{"compound": "SrZn2Sb2", "space_group": "P-3m1", "system": "(10-11) surface, 6.9 Å film", "method": "r2SCAN+D4", "E_vac − E_VBM [eV]": 4.45}
{"compound": "CrMn2Se3", "space_group": "Immm", "system": "(100) surface, 3.7 Å film", "method": "PBEsol", "density of states within about 0.2 eV of the Fermi energy [states/eV per atom]": 0.418, "spin polarisation near the Fermi level [%]": 19.84, "largest local spin magnetic moment μ_spin [Bohr magnetons]": 4.058}
{"compound": "orthorhombic Th2CeO6", "space_group": "Immm, #71", "system": "(001) surface, slab thickness = 11.7 Å", "method": "PBEsol", "electron affinity [eV]": 2.75}
{"compound": "cubic NiCu2", "space_group": "Fm-3m, #225", "system": "(110) surface, slab thickness = 9.4 Å", "method": "EAM (force field)", "γ_surf [J m⁻²]": 1.96}
{"compound": "brucite-type H2MnO2", "system": "sheet, 1-layer-thick film", "method": "HSE06", "remark": "not the ground state", "largest local spin magnetic moment μ_spin [Bohr magnetons]": 4.608}
{"compound": "hexagonal MgYGa", "space_group": "P-62m, #189", "system": "(10-10) surface, slab thickness = 6.2 Å", "method": "PBEsol", "remark": "doubtful: it includes the strain energy of another functional's geometry", "γ_surf [J m⁻²]": 1.46}
{"compound": "CrB", "space_group": "Cmcm", "system": "(001) surface, 14.5 Å film", "method": "PBEsol", "density of states within about 0.2 eV of the Fermi energy [states/eV per atom]": 0.707, "spin polarisation near the Fermi level [%]": 5.75}
{"compound": "L10 NiPt", "method": "MEAM (force field)", "remark": "doubtful: the cell and its end members may not have kept one structure", "alloy formation energy referenced to the Fm-3m phases of nickel and platinum [meV per atom]": -156.2}
{"compound": "BP", "system": "(110) film, thickness ~10 Å, As replacing the outermost P atoms", "method": "WC", "electron affinity [eV]": 4.78}
{"compound": "Fe8CN", "space_group": "Fm-3m", "system": "neutral C-on-N antisite, 40-atom cell, from the pure elements", "method": "PBE", "formation enthalpy [eV]": 0.57}
{"compound": "CdCl2-type CdBr2", "system": "sheet, number of layers: 3", "method": "PBE+D3(BJ)", "electron affinity [eV]": 4.23}
{"compound": "rhombohedral CoNiZr2O6", "space_group": "R3, #146", "method": "CHGNet 0.3.0 (machine-learned potential)", "elastic constant C44 [GPa]": 35.75, "highest Γ-point phonon frequency of the simulation cell [cm⁻¹]": 584.5, "ν_VRH": 0.352, "longitudinal sound velocity v_l (polycrystalline) [km s⁻¹]": 5.388, "polycrystalline transverse sound velocity [km s⁻¹]": 2.573, "Debye temperature Θ_D from the average sound velocity [K]": 377.1}
{"compound": "trigonal MgZnO2", "space_group": "P3m1, #156", "system": "(11-20) surface, slab thickness = 9.8 Å", "method": "SevenNet-l3i5+D3(BJ) (machine-learned potential)", "γ_surf [J m⁻²]": 1.43}
{"compound": "orthorhombic HfZrSi2", "space_group": "Pmc2_1, #26", "system": "(010) surface, slab thickness = 10.6 Å", "method": "PET-MAD-S 1.6 (machine-learned potential)", "γ_surf [J m⁻²]": 2.31}
{"compound": "monoclinic HfZrO4", "space_group": "Pc, #7", "system": "(010) surface, slab thickness = 15.7 Å", "method": "HSE06@PBE", "E_vac − E_VBM [eV]": 8.49}
{"compound": "rhombohedral SrMgSe2", "space_group": "R-3m, #166", "system": "point defect Mg(i)[0], 28-atom supercell under -1.5% (0001) biaxial strain ({111} of the parent cubic lattice)", "method": "PBEsol", "displacement d_max of the most displaced host atom [Å]": 1.273}
{"compound": "hexagonal LaPd2In", "space_group": "P6_3/mmc, #194", "system": "point defect Sr(La), site fraction 1/8", "method": "PBEsol", "unit-cell parameter a [Å]": 4.621, "c [Å]": 9.260, "average bond length at the dopant site (8 nearest neighbors) [Å]": 3.137, "per-atom volume change ΔV/V_0 [%]": 0.287}
{"compound": "CrB-type VB", "system": "(001) surface, slab thickness = 4.5 Å", "method": "MACE-MPA-0 (machine-learned potential)", "γ_surf [J m⁻²]": 3.76}
{"compound": "rock-salt LuBi", "system": "(001) surface, slab thickness = 15.5 Å", "method": "PBEsol", "calculated band gap E_g [eV]": 0.00, "lab value": "bulk LuBi (Fm-3m): band gap = 0 eV (metallic, no gap)"}
{"compound": "tetragonal ThZn4", "space_group": "I4/mmm, #139", "system": "ε_biaxial = -1.5%, strain plane (001)", "method": "PBEsol", "density of states within about 0.4 eV of the Fermi energy [states/eV per atom]": 0.605}
{"compound": "α-GeTe", "space_group": "R3m", "system": "(11-20) surface, 10.4 Å film", "method": "PBEsol", "remark": "doubtful: it includes the strain energy of another functional's geometry", "γ_surf [J m⁻²]": 0.41}
{"compound": "chalcopyrite CuInS2", "space_group": "I-42d, #122", "system": "(110) surface, slab thickness = 5.8 Å", "method": "PBEsol", "calculated band gap E_g [eV]": 0.87, "lab value": "bulk CuInS2 (I-42d): band gap = 1.5 eV (optical absorption and thermoreflectance)"}
{"compound": "triclinic TaNbMo2As8", "space_group": "P1, #1", "method": "r²SCAN", "theoretical density [g/cm³]": 8.379, "nearest-neighbor distance averaged over all atoms [Å]": 2.587, "unit-cell parameter a [Å]": 4.910, "b [Å]": 6.758, "c [Å]": 7.032, "average bond length from Nb to its 11 closest atoms [Å]": 2.845}
{"compound": "NaAg2SbS4", "space_group": "I-42m", "system": "(100) surface, 9.1 Å film", "method": "LDA", "γ_surf [J m⁻²]": 0.44}